Computed values

Compound & Space group & System & Method & Remark & Result & lab value \\
\hline
RuRhMoW & Pmmm & - & DFT-LDA & - & density of states within about 0.2 eV of the Fermi level 0.771 states/eV per atom; mean Fermi velocity 5.878 10⁵ m/s & - \\
NbTiCN & P4/mmm & - & r2SCAN meta-GGA & - & density of states within about 0.2 eV of the Fermi level 0.373 states/eV per atom; mean Fermi velocity 7.378 10⁵ m/s; shear modulus (Hill average) 197.5 GPa; Young's modulus (Hill average) 486.0 GPa; elastic constant C11 547.3 GPa; elastic constant C12 199.5 GPa & NbTiCN (alloy, Fm-3m): Young's modulus = 460 GPa (sound velocity) \\
ordered Ba₀.₅Sr₀.₅Cu & P4/mmm & - & DFT-LDA & - & density of states within about 0.2 eV of the Fermi level 0.744 states/eV per atom; mean Fermi velocity 4.563 10⁵ m/s & - \\
AuIn₄Sb₅ & Imm2 & on the lattice of In4GaSb5 & PBEsol+D3 & - & density of states within about 0.2 eV of the Fermi level 0.493 states/eV per atom & - \\
1T-TiTe₂ & P3̄m1 & - & optB86b-vdW & - & density of states within about 0.2 eV of the Fermi level 0.500 states/eV per atom; mean Fermi velocity 4.128 10⁵ m/s & - \\
Al₇Zn₂ & P3̄1m & - & AM05 & doubtful & density of states within about 0.2 eV of the Fermi level 0.356 states/eV per atom & - \\
B2 AlCo & - & +3% biaxial strain in the (111) plane & HSE03 & - & density of states within about 0.2 eV of the Fermi level 0.244 states/eV per atom; mean Fermi velocity 3.264 10⁵ m/s; energy relative to the unstrained cell 27.86 meV/atom; mean in-plane stress, positive in tension 12.63 GPa & - \\
In & I4/mmm & +1.5% biaxial strain in the (100) plane & HSE06 hybrid DFT & - & density of states within about 0.2 eV of the Fermi level 0.382 states/eV per atom; mean Fermi velocity 17.35 10⁵ m/s & - \\
AuLuSi & P6₃/mmc & on the lattice of LaAuSi & r2SCAN meta-GGA & - & density of states within about 0.2 eV of the Fermi level 0.417 states/eV per atom; Drude plasma energy (mean over directions) 3.826 eV; Drude plasma energy (in the basal plane) 4.154 eV; Drude plasma energy (along c) 3.068 eV; resistivity times mean free path, ρλ (mean over directions) 19.16 10⁻¹⁶ Ω m²; resistivity times mean free path, ρλ (in the basal plane) 17.83 10⁻¹⁶ Ω m² & - \\
Al₃Pt & Pm3̄m & - & r2SCAN meta-GGA & - & density of states within about 0.2 eV of the Fermi level 0.424 states/eV per atom; mean Fermi velocity 6.829 10⁵ m/s; Drude plasma energy (mean over directions) 7.443 eV; resistivity times mean free path, ρλ (mean over directions) 8.252 10⁻¹⁶ Ω m² & - \\
TiPtS3Se & P3m1 & -1.6% biaxial strain in the (0001) plane & DFT-LDA & - & density of states within about 0.2 eV of the Fermi level 0.283 states/eV per atom; energy relative to the unstrained cell 5.418 meV/atom; mean in-plane stress, positive in tension -2.933 GPa & - \\
InAuSb₂ & P4/mmm & - & MS2 & - & density of states within about 0.2 eV of the Fermi level 0.501 states/eV per atom & - \\
Zn₄YBa & Immm & on the lattice of CaYZn4 & GGA-PBEsol & - & density of states within about 0.2 eV of the Fermi level 0.816 states/eV per atom & - \\
CoCr₃Nb₂ & R3̄m & - & r2SCAN-L & - & density of states within about 0.2 eV of the Fermi level 1.571 states/eV per atom & - \\
Pt3Cd & Pm-3m & -1.6% biaxial strain in the (001) plane & HSE06 hybrid DFT & - & density of states within about 0.2 eV of the Fermi level 0.716 states/eV per atom; mean Fermi velocity 5.397 10⁵ m/s; energy relative to the unstrained cell 5.231 meV/atom; mean in-plane stress, positive in tension -3.313 GPa & - \\
HfAl₂N₂ & R3̄m & - & HSE06+D3(BJ) & - & density of states within about 0.2 eV of the Fermi level 0.271 states/eV per atom; shear modulus (Hill average) 124.2 GPa; Young's modulus (Hill average) 309.6 GPa; elastic constant C11 437.4 GPa; elastic constant C12 95.36 GPa; elastic constant C13 128.5 GPa & - \\